DFT results

At the HSE06 level, a (100)-oriented surface of InAlS₂ (No. 140) (7.8 Å slab) shows a calculated smallest direct gap of 0.662 eV.

At the HSE06 level, a (001)-oriented surface of LiBaGaP₂ (No. 12) (8.3 Å slab) shows a calculated smallest direct gap of 1.500 eV.

At the HSEsol level, a (110)-oriented surface of Ca₂Ni₃O₈ (No. 12) (10.0 Å slab) shows a calculated smallest direct gap of 2.009 eV.

According to HLE16, CsPb₂Cl₅ (No. 71) has a calculated smallest direct gap of 4.750 eV.

According to HSE03, a sheet of HfZrS2Se2 (C2/m) (3 layers) has a calculated smallest direct gap of 1.312 eV and a hole mass (harmonic mean over directions) of 0.229 m_e.

At the PBEsol level, a (110)-oriented surface of K₂Li₂SnTe₄ (No. 42) (8.6 Å slab) shows a calculated smallest direct gap of 1.461 eV.

According to rVV10, a sheet of WMoS2Te2 (Pm) (2 layers) has a calculated smallest direct gap of 0.994 eV.

According to r2SCAN+rVV10, a (112̄0)-oriented surface of In₄PAsSb₂ (No. 156) (4.4 Å slab) has a calculated smallest direct gap of 1.839 eV.

According to OFR2, Ca₅Se₄Te (No. 87) has a calculated smallest direct gap of 2.639 eV.

According to HSE06, a (100)-oriented surface of Cd₃Hg₂S₄Se (No. 119) (8.3 Å slab) has a calculated smallest direct gap of 1.780 eV.

According to rVV10, In₂F₃ (No. 12) has a calculated smallest direct gap of 2.062 eV.

According to HSEsol, a (112̄0)-oriented surface of zinc carbodiimide (No. 166) (9.7 Å slab) has a calculated smallest direct gap of 3.507 eV.

According to HSEsol, La₂PdO₂ (No. 139) has a calculated smallest direct gap of 0.547 eV.

According to r2SCAN, Cs₂Tl₃Cl₅ (No. 12) has a calculated smallest direct gap of 3.324 eV.

At the HLE17 level, a sheet of Mo₂STe₃ (No. 12) (4-layer slab) shows a calculated smallest direct gap of 0.967 eV.

At the GW (G0W0 from r2SCAN) level, barium metatitanate (No. 11) shows a calculated smallest direct gap of 5.827 eV. As measured, BaTiO3 (P4mm) has a smallest direct gap of 3.05 eV (298 K, optical absorption).

According to HISS, the (010) surface of Sc2InN3 (C2/c) (9.6 Å film) has a calculated smallest direct gap of 1.927 eV.

At the HSE06+D3 level, a sheet of Hf₄TiSSe₉ (No. 8) (2-layer slab) shows a calculated smallest direct gap of 0.967 eV.

According to HISS, a (101)-oriented surface of yttrium titanium oxysulfide (No. 139) (7.4 Å slab) has a calculated smallest direct gap of 2.857 eV. Experimentally, bulk Y2Ti2O5S2 (Ruddlesden-Popper type layered perovskite, tetragonal, I4/mmm) has a band gap of 1.9 eV (powder, UV-vis diffuse reflectance spectroscopy).

At the r2SCAN level, the (100) surface of BaSnNb2O8 (C2/m) (4.5 Å film) shows a calculated smallest direct gap of 2.153 eV.

According to LDA, a sheet of aluminium monoselenide (No. 186) (2-layer slab) has a calculated smallest direct gap of 2.424 eV.

At the HSE06 level, a (010)-oriented surface of Ga₂PSb (No. 8) (8.2 Å slab) shows a calculated smallest direct gap of 1.946 eV.

At the PBEsol level, a (101)-oriented surface of BaIn₂Te₄ (No. 125) (13.6 Å slab) shows a calculated smallest direct gap of 0.991 eV.

According to HSE06, a (001)-oriented surface of BaAg₂HfSe₄ (No. 23) (4.2 Å slab) has a calculated smallest direct gap of 3.338 eV.